Simulation summary

As, Te substituting for As in a sheet, under +2% of biaxial strain in its plane, 1 in 32
functional: HSE06+D3(BJ)
ionization potential (IP): 4.0 eV

TiVO4 (space group P-421m), (100) surface, 4.6 Å film
functional: WC
DOS near EF (about ±0.2 eV): 0.358 states/eV per atom
spin polarisation near the Fermi level: 97.04 %
maximum site-projected spin moment: 0.847 μB

Sn2Ge3Si7 (space group P3m1), Bi substituting for Sn (next to 4 Si), 1 in 6
functional: r2SCAN meta-GGA
ΔE_sub: 1.2 eV

AlSb (space group F-43m), (110) surface, 10.9 Å film
functional: HSE06+D3(BJ)
ionization potential (IP): 5.3 eV
observed: ionisation energy 5.22 eV ((110) face)

orthorhombic InGa2As3 (space group No. 44), (010) facet, 12.5 Å thick film
functional: GGA-PBE
mean nearest-neighbour distance: 2.504 Å
z_max − z_min of the slab's atomic positions: 11.10 Å
smallest interatomic separation: 2.459 Å

pyrochlore La2Ti2O7 (space group Fd-3m), Nb substituting for Ti, 1 in 8
functional: WC
remark: doubtful: the moment doesn't fit the electron count, so bands are partly filled on this k-mesh
total magnetic moment per cell: 0.865 μB
maximum site-projected spin moment: 0.359 μB

tetragonal LiCoPO4 (space group No. 82), (100) facet, 11.9 Å thick film
functional: WC
magnetic moment per atom: 0.4 Bohr magnetons per atom

hexagonal Fe3Sn
functional: LAK
DOS near EF (about ±0.4 eV): 0.491 states/eV per atom
spin polarisation near the Fermi level: -34.92 %
maximum site-projected spin moment: 2.849 μB
observed: ordered moment 2.27 μB (single crystal, for Fe, 2 K, SQUID saturation magnetisation per Fe)